{"compound": "orthorhombic RuCo3Si8", "space_group": "#65", "method": "PBE", "theoretical band gap [eV]": 0.0}
{"compound": "ZrSn3Se8", "space_group": "P-3m1", "method": "PBE0@PBE", "theoretical band gap [eV]": 1.6}
{"compound": "La", "space_group": "Im-3m", "system": "at 2 GPa", "method": "PBE", "volume [Å³/atom]": 37, "experimental value": "La (Fm-3m) at ambient pressure: volume 37.13 Å³/atom (diffraction)"}
{"compound": "Laves phase RbBi2", "method": "LDA", "remark": "doubtful", "density of states within about 0.2 eV of the Fermi level [states/eV per atom]": 0.646}
{"compound": "tetragonal In2AsSb", "space_group": "#115", "method": "PBEsol", "volume [Å³/atom]": 31}
{"compound": "orthorhombic Ge2BiSb3S8", "space_group": "#21", "method": "PET-MAD-S 1.6 (machine-learned potential)", "remark": "without LO-TO splitting", "highest zone-center phonon frequency [cm-1]": 275}
{"compound": "WReO6", "space_group": "P4/mmm", "system": "at 3 GPa", "method": "PBEsol", "change in volume [%]": -1.142}
{"compound": "TaNbO5", "space_group": "P2/m", "method": "r2SCAN", "theoretical smallest direct gap [eV]": 2.255}
{"compound": "rhombohedral SnHfO3", "space_group": "#148", "system": "-4.5% biaxial strain parallel to (0001)", "method": "LDA", "volume [Å³/atom]": 16}
{"compound": "tetragonal SnSiO4", "space_group": "#109", "system": "-0.5% uniaxial strain parallel to [001]", "method": "PBE+D3(BJ)", "theoretical smallest direct gap [eV]": 1.983}
{"compound": "trigonal PbBeS2", "space_group": "#156", "method": "rev-vdW-DF2", "theoretical smallest direct gap [eV]": 1.476}
{"compound": "rhombohedral NaHF2", "space_group": "#166", "system": "-3.6% uniaxial strain parallel to [0001]", "method": "PBE+D3(BJ)", "volume [Å³/atom]": 12, "experimental value": "unstrained NaHF2 (R-3m): volume 11.98 Å³/atom (diffraction)"}
{"compound": "Tl2LiInCl6", "space_group": "P4/mmm", "method": "r2SCAN", "mean electron effective mass [m_e]": 0.60}
{"compound": "triclinic NaH2P3O9", "space_group": "#2", "method": "SevenNet-l3i5 (machine-learned potential)", "shear modulus (Hill average) [GPa]": 23.55, "Young's modulus (Hill average) [GPa]": 55.03, "Poisson's ratio (Hill average)": 0.168, "longitudinal speed of sound in a polycrystal [km/s]": 4.786, "transverse speed of sound in a polycrystal [km/s]": 3.023, "elastic Debye temperature [K]": 442.0}
{"compound": "CuPt-ordered Ga2AsSb", "method": "PBE", "mean distance to the nearest neighbour [Å]": 2.543, "lattice constant a [Å]": 4.236, "lattice constant c [Å]": 20.76, "mean distance from the Ga site to its 4 nearest neighbours [Å]": 2.595}
{"compound": "rhombohedral Al2TeSe", "space_group": "#160", "method": "PBE+D3(BJ)", "lowest optical phonon at the zone centre (negative if imaginary) [cm⁻¹]": 54.45}
{"compound": "KCrVO5", "space_group": "Pmn21", "method": "r2SCAN", "net magnetic moment [μB/atom]": 0.2}
{"compound": "Zr2Mo5CrN8", "space_group": "P2/m", "system": "+3.6% biaxial strain in the (001) plane", "method": "LDA", "net magnetic moment [μB/atom]": 0.0}
{"compound": "orthorhombic In3GaN3As", "space_group": "#38", "system": "sheared by +1.5% between the [001] and [100] axes", "method": "TPSS", "energy relative to the unstrained cell [meV/atom]": 0.614, "shear stress [GPa]": 0.749}
{"compound": "rhombohedral B5NP4", "space_group": "#160", "method": "PBE", "volume [Å³/atom]": 11}
{"compound": "orthorhombic Al3As2Sb", "space_group": "#21", "method": "r2SCAN", "hole mass (harmonic mean over directions) [m_e]": 0.261, "energy relative to the I-4m2 order [meV/atom]": -0.354}
{"compound": "NbWS4", "space_group": "Cm", "system": "on the lattice of NbWSe4", "method": "SCAN", "density of states within about 0.2 eV of the Fermi level [states/eV per atom]": 0.372}
{"compound": "rhombohedral Ce2Zn17", "space_group": "#166", "method": "PBE", "volume [Å³/atom]": 17, "experimental value": "volume 16.68 Å³/atom (diffraction)"}
{"compound": "monoclinic SiGe", "space_group": "#6", "method": "PBE", "energy relative to the wurtzite structure [meV/atom]": -20.64}
{"compound": "rhombohedral CdMg4SeTe4", "space_group": "#166", "method": "LDA", "formation energy [eV/atom]": -0.7}
{"compound": "trigonal Si2CGe", "space_group": "#156", "system": "+3% (0001) biaxial strain, out-of-plane dimension fixed", "method": "LDA", "theoretical band gap [eV]": 0.0}
{"compound": "orthorhombic BaPbTi2O6", "space_group": "#25", "method": "revTPSS", "remark": "doubtful: it includes the strain energy of another functional's geometry", "formation energy [eV/atom]": -2.7}
{"compound": "monoclinic WMoO6", "space_group": "#11", "method": "PBE", "lattice constant a [Å]": 6.707, "lattice constant b [Å]": 5.330, "lattice constant c [Å]": 6.707, "density [g/cm³]": 5.395, "mean distance to the nearest neighbour [Å]": 1.822, "β of the conventional cell [°]": 105.2}
{"compound": "tetragonal BaPbSr2Hf4O12", "space_group": "#139", "system": "+0.5% biaxial strain parallel to (001)", "method": "r2SCAN", "mean electron effective mass [m_e]": 0.81}
{"compound": "trigonal Ru5Mo", "space_group": "#164", "method": "SevenNet-l3i5 (machine-learned potential)", "volume [Å³/atom]": 14}
{"compound": "orthorhombic ZrWCu6", "space_group": "#25", "method": "MACE-MPA-0 (machine-learned potential)", "formation energy [eV/atom]": 0.1}
{"compound": "trigonal Al2NP", "space_group": "#156", "method": "PBEsol", "elastic constant C44 [GPa]": 48.84, "Poisson's ratio (Hill average)": 0.295, "Vickers hardness (empirical estimate) [GPa]": 8.382, "longitudinal speed of sound in a polycrystal [km/s]": 8.337, "transverse speed of sound in a polycrystal [km/s]": 4.494, "elastic Debye temperature [K]": 606.4}